Computed values

Q: What does a learned potential, quasi-harmonic to first order, on a structure that the potential relaxed and DFT didn't give for CuLa2Ni3P4 (P-4m2)?
A: The thermal expansion coefficient along the c axis at room temperature from a machine-learned potential is 10.3 ppm/K.

Task: estimate the r²SCAN+rVV10 result for Al2MgSb2Se4 (P-3m1) (temperature: 300).
Answer: lattice thermal conductivity along the most conductive direction at room temperature (dispersion-corrected r2SCAN) 11.0 W/(m K), average lattice thermal conductivity κL at room temperature without isotope scattering (Boltzmann transport equation, r2SCAN) 7.89 W/(m K), Γ_4ph/Γ_total of heat-carrying phonons at room temperature (r2SCAN, BTE) 11 %, phonon mean-free-path at a normalised accumulated thermal conductivity of 0.5 at room temperature (Peierls–Boltzmann equation, r²SCAN) 33.1 nm, lattice thermal conductivity along the a axis at room temperature from the Boltzmann transport equation with r2SCAN 10.99 W/(m K) and lattice thermal cond. κ_latt ∥ b (T = 300 K, r2SCAN, Boltzmann eq.) 10.99 W/(m K)

Task: estimate the DFT-r2SCAN result for Mo2P3 (P6_3/mmc).
Answer: mass per unit volume 6.01 g/cm3, ΔE vs. competing phases 178 meV atom⁻¹, energy of cohesion 4.72 eV atom⁻¹ and DOS at the Fermi level 0.20 per eV per atom

Q: What does DFT-r2SCAN give for CaBiH (P4/nmm)?
A: The V/N is 24 Å³/atom.

Task: estimate the Boltzmann equation in r²SCAN+U result for AuCo2NaO4 (P-6m2) (temperature: 300).
Answer: orientation-averaged phonon thermal conductivity at room temperature from r²SCAN+U Boltzmann transport calculations 39.45 W/(m K)

Task: estimate the r²SCAN+rVV10 result for BaC2N2O2 (R-3).
Answer: shear modulus of elasticity 14.1 GPa and Young modulus 38.7 GPa

Task: estimate the DFT-r2SCAN result for BiO6Sr2Ta (P2_1/c).
Answer: mass per unit volume 7.47 g/cm3, ΔE vs. competing phases 31 meV atom⁻¹ and energy of cohesion 5.86 eV atom⁻¹

Q: What does PBE0 give for NaNbSi2O7·3H2O (P1)?
A: The V/N is 10 Å³/atom.

Task: estimate the DFT-r2SCAN result for NaPbF3 (P63) (remark: without LO-TO splitting).
Answer: highest-frequency Γ mode without LO–TO splitting 380 cm^-1

Task: estimate the DFT-HSE06 result for MoO6Te (R-3).
Answer: theoretical minimum direct energy gap 3.47 eV

Task: estimate the DFT-r2SCAN result for Nb2O5 (C2).
Answer: electronic part of the relative permittivity (εel) 4.83, lowest optical phonon frequency 65 cm^-1, highest optical phonon frequency for q → 0 including the nonanalytic term 1007 cm^-1, largest principal refractive index 2.27 and max. principal BEC of Nb 9.40 e

Task: estimate the DFT-r2SCAN result for c-AsB.
Answer: E_f -0.1 eV atom⁻¹

Q: What does r²SCAN+rVV10 give for Ac3Br3Ge (Pm-3m)?
A: The V/N is 36 Å³/atom.

Q: What does DFT-r2SCAN give for BaLi2S4Si (I-42m)?
A: The E_f is -1.6 eV atom⁻¹.

Q: What does r²SCAN+rVV10 give for B3Mo3Ni (Cmcm)?
A: The mass per unit volume is 8.82 g/cm3, the ΔE vs. competing phases is -3 meV atom⁻¹, the energy of cohesion is 6.50 eV atom⁻¹ and the DOS at the Fermi level is 0.35 per eV per atom.

Q: What does r²SCAN+rVV10, for the best-conducting or the mean polarisation give for NSbZr2 (P6_3/mmc)?
A: The energy ħω_pl of the lowest plasma resonance (highest-conductivity or mean polarisation) is 17.32 eV.

In experiments on MnS2 (Pa-3), the volume is 18.76 Å³/atom (diffraction).
Q: What does DFT-r2SCAN give for MnS2 (Pnnm)?
A: The V/N is 19 Å³/atom.

Q: What does DFT-HSE06 give for Rb4HfBi2S (Pm)?
A: The theoretical bandgap energy is 0.4 eV.

Q: What does DFT-HSE06 give for BeNaO4P (P2_1/c)?
A: The theoretical minimum direct energy gap is 7.45 eV.

Task: estimate the DFT-r2SCAN result for O15Te3W2 (R-3c).
Answer: V/N 12 Å³/atom

Task: estimate the r²SCAN+rVV10 result for AgCuTe3Th (Cmcm) (remark: without LO-TO splitting).
Answer: highest-frequency Γ mode without LO–TO splitting 166 cm^-1

Task: estimate the r²SCAN+rVV10 result for AsPbPd4Sb2 (Imm2).
Answer: theoretical bandgap energy 0.0 eV

Q: What does anisotropic Eliashberg theory in PBEsol give for ordered Mg0.5Zn0.5Ag (Fm-3m)?
A: The Tc (aniso. Eliashberg) is 0.0 K.

Q: What does r²SCAN+rVV10 give for Li2Zn5 (P6/mmm)?
A: The net magnetic moment μ is 0.0 μB/atom.

Q: What does r²SCAN+rVV10 give for BiNaS2 (Cccm)?
A: The V/N is 23 Å³/atom.

Q: What does the Bethe-Salpeter equation (on r²SCAN's bands) give for Ca4Hg3Zn4F18 (P-1) (gap: HSE06)?
A: The Eb^BSE (lowest singlet exciton) is 0.996 eV, the energy offset ΔE of the lowest optically bright exciton from the lowest singlet state is 0.000 meV, the energy of the first non-dark singlet exciton relative to the lowest singlet is 0.000 meV, the total oscillator strength f_tot of the first bright exciton is 2.57 per nm³, the lowest bright exciton oscillator strength for optimally polarised light is 7.7 per nm³ and the singlet–triplet exchange splitting of the lowest exciton is 567.9 meV.

Q: What does DFT-PBEsol give for Al2BaSi2 (I4/mmm)?
A: The E_f is -0.3 eV atom⁻¹.

Q: What does r²SCAN+rVV10 give for Cs2PtI6 (Fm-3m)?
A: The E_f is -1.0 eV atom⁻¹.

Q: What does DFT-r2SCAN give for I5Ta (Pnma)?
A: The electric field gradient Vzz at the I site is -41.81 10²¹ V/m², the ηQ(I) is 0.30 and the highest ¹²⁷I NQR frequency is 205.2 MHz.

Q: What does DFT-r2SCAN give for CaSe2Th (I4_1/amd)?
A: The net magnetic moment μ is 0.0 μB/atom.

Task: estimate the DFT-r2SCAN result for AlCu2Mg (P6_3/mmc).
Answer: net magnetic moment μ 0.0 μB/atom

Task: estimate the DFT-r2SCAN result for SrTl2 (P6_3/mmc).
Answer: E_f -0.4 eV atom⁻¹